First-principles data

compound, symmetry, case, measured, theory, remark, result
Zr4ReO3(PO4)(P2O7)3, P1, -, -, r²SCAN, -, density 3.36 g/cm³; energy above competing phases 63 meV/atom; cohesive energy 6.07 eV/atom
potassium aluminum selenide (K3AlSe3), P21/c, -, -, r²SCAN+rVV10, -, density 3.00 g/cm³; energy above competing phases -20 meV/atom; cohesive energy 3.48 eV/atom
barium oxide (Ba3O), R-3, (10-11) face, -, RPBE, -, adsorption energy of H by RPBE -0.55 eV
iron gallium silicide (Fe3GaSi2), P4/mmm, -, -, r²SCAN, -, bulk modulus 249 GPa
Mg2TiO4, P4322, -, Mg2TiO4 (Fd-3m): formation enthalpy = -2165 kJ/mol (298 K), r²SCAN, -, formation energy -3.16 eV per atom
L12 YAl3 (111) surface, -, -, -, r²SCAN, -, work function 4.11 eV
ZrP2Se6, R3, -, -, "the study of doping limits (r²SCAN+rVV10, against HSE06's band edges)", -, n-type doping limit below the conduction-band bottom 0.61 eV; p-type doping limit above the valence-band top 0.09 eV; higher doping limit 0.61 eV
W, Pm-3n, isolated Cu solute atom, -, r²SCAN, -, heat of solution of Cu 1.18 eV; heat of solution of Cu at saturation 1.18 eV; change of volume by one atom of Cu -4.9 Å³; excess of the heat at saturation over that from the element 0.00 eV
BiGaSe3, Ama2, -, -, r²SCAN+D4, -, formation energy -0.54 eV per atom
Cu2ZnSiTe2S2, Fmm2, (001) surface, -, r²SCAN, -, surface energy 0.45 J/m²
hafnium titanium antimonide (HfTiSb), I4/mmm, (112) face, -, r²SCAN, "on (112), with the saddle 0.53 eV below the gas", barrier to splitting gaseous H2O in r2SCAN 0.00 eV
InAsSe, C2/m, -, -, "the single-layer tool (HSE06, on r²SCAN+rVV10's structure)", -, band gap of a free layer in HSE06 0.89 eV
intermetallic SrAcIn (11-22) surface, P63/mmc, -, -, r²SCAN, -, surface energy 0.75 J/m²
Na3SnTaSi3O12, Cc, -, -, r²SCAN+rVV10, -, density 4.20 g/cm³; energy above competing phases 31 meV/atom; cohesive energy 5.90 eV/atom
Mo3Si4, I4/mmm, dilute Ag solute, -, r²SCAN, -, heat of solution of Ag 2.65 eV; heat of solution of Ag at saturation 2.65 eV; change of volume by one atom of Ag 5.3 Å³
cadmium indium chromium sulfide (CdInCrS4), Imma, -, -, r²SCAN, -, shear modulus 30 GPa; Young's modulus 80 GPa
intermetallic W2Al (111) surface, P42/mnm, -, -, r²SCAN, -, surface energy 2.94 J/m²
ordered Mg0.25Cd0.25Zn0.5S, I-42m, "neutral Cd vacancy defect (Vac_Cd), at the Cd-rich extreme", -, r²SCAN+rVV10, -, formation energy 4.37 eV
intermetallic LaNi4Pt, Cmmm, -, -, r²SCAN+rVV10, -, bulk modulus 164 GPa
vanadium molybdenum silicide (VMo4Si3), I4/mcm, -, -, r²SCAN, -, density 7.76 g/cm³; energy above competing phases -25 meV/atom; cohesive energy 5.62 eV/atom; states at Fermi level 0.54 per eV per atom
Y4Ti3GeO14, R-3m, -, -, r²SCAN, -, formation energy -3.45 eV per atom
palladium telluride (Pd4Te), Fdd2, -, -, r²SCAN, -, net magnetic moment 0.00 μB per atom
Sc6TeO12, R-3, -, -, r²SCAN, -, net magnetic moment 0.00 μB per atom
intermetallic MnIr3Al4, Pmmm, -, -, r²SCAN, -, largest atomic moment 3.10 μB; magnetisation 0.31 T; size of the spin polarisation at Fermi level 10 %; lead of parallel spins over the best other order 13 meV per magnetic atom
Nb2MoO6, P-31m, -, -, r²SCAN+rVV10, -, density 6.02 g/cm³; energy above competing phases 115 meV/atom; cohesive energy 6.60 eV/atom; states at Fermi level 0.04 per eV per atom
C15 YIr2, Fd-3m, (111) surface, -, GGA-PBEsol, -, surface energy 2.28 J/m²
yttrium nitride (Y4N3), R-3m, neutral N vacancy defect (Vac_N), -, r²SCAN, -, change of the net moment by a vacancy -3.13 μB
zirconium tantalum nitride (ZrTa3N6), P21/m, -, -, r²SCAN, -, bulk modulus 295 GPa
lead lanthanum sulfide (PbLa2S4), I-42d, (110) face, -, r²SCAN+rVV10, -, surface energy 0.82 J/m²
bismuth palladium sulfide (BiPdS), P213, (100) face, -, RPBE, -, adsorption energy of H by RPBE 0.17 eV; adsorption energy of OOH by RPBE 3.964 eV; adsorption energy of H less that of OOH by RPBE -3.79 eV
scandium tungsten silicide (Sc2W3Si4), Pnma, (011) face, -, r²SCAN, -, surface energy 2.07 J/m²
Zr3Sn, Pm-3m, -, Zr3Sn (Pm-3n): volume = 22.31 Å³/atom (diffraction), r²SCAN, -, volume 22.3 Å³ per atom